| Compound | Space group | Case | Method | Remark | E_f [eV/atom] | expt. |
|---|---|---|---|---|---|---|
| Zn3Cu2PdSc2Hf | Amm2 | - | r2SCAN | doubtful: it includes the strain energy of another functional's geometry | -0.40 | - |
| ScY2N3 | P-3m1 | - | r2SCAN+SOC | doubtful: it includes the strain energy of another functional's geometry | -2.00 | - |
| Zr5Ni2Pt | P-4m2 | - | r2SCAN | - | -0.32 | - |
| NiTiSc | Pnma | - | HSE06 | doubtful: it includes the strain energy of another functional's geometry | -0.38 | - |
| PtHfSe3Te | Cm | - | LDA | doubtful: it includes the strain energy of another functional's geometry | -0.73 | - |
| HfRhCuZn | F-43m | - | r2SCAN | - | -0.45 | - |
| SnMgK2S4 | I-42m | - | MACE-MPA-0 (machine-learned potential) | - | -1.03 | - |
| In3La5 | I4/mcm | - | PBEsol | - | -0.42 | - |
| Cd3ZnSSeTe2 | Pm | - | PBEsol | - | -0.46 | - |
| Sc6NiGa5 | Cmmm | - | r2SCAN | - | -0.62 | - |
| Zn3Mg2S4Te | R3m | - | r2SCAN | - | -1.06 | - |
| Cd2Ge2PAs3 | C2 | - | PBEsol | - | -0.06 | - |
| Al5Co2 | P6_3/mmc | - | HSE06 | doubtful: it includes the strain energy of another functional's geometry | -0.35 | formation enthalpy -290 kJ/mol (experimental value quoted from de Boer et al.) |
| Bi5PbSnBa4 | Pm | - | HSE06 | - | -0.74 | - |
| NiCo3Ti4 | Amm2 | - | r2SCAN | - | -0.31 | - |
| MnRu5 | Amm2 | - | PBEsol | - | 0.00 | - |
| Ga5Sr6N | R-3c | - | PET-OMat-S (machine-learned potential) | - | -0.51 | - |
| Rh2CoZrTi2 | I4mm | - | MACE-MPA-0 (machine-learned potential) | - | -0.63 | - |
| CuB2C8N8 | - | freestanding sheet | optPBE-vdW | doubtful: it includes the strain energy of another functional's geometry | 0.30 | - |
| Cu2Ag5Co7 | P3m1 | - | r2SCAN | - | 0.26 | - |
| Ca4Sr4SiGe3 | I4mm | - | PBEsol | - | -0.55 | - |
| CsAuZnSe2 | Cmme | - | SevenNet-0 (machine-learned potential) | - | -0.74 | - |
| Zr4CN3 | P-3m1 | - | LDA | doubtful: it includes the strain energy of another functional's geometry | -1.83 | - |
| W2SeTe3 | P2/m | sheet, 1 layer | rVV10 | - | 0.02 | - |